PET-MAD-S 1.6+D3(BJ) (machine-learned potential) predicts that InGaSSe in #160 has a volume of 25.2 A^3/atom.

rev-vdW-DF2 predicts that alpha-SnSe has a volume of 27.2 A^3/atom. As measured, SnSe (Fm-3m) has a volume of 27.27 Å³/atom (diffraction).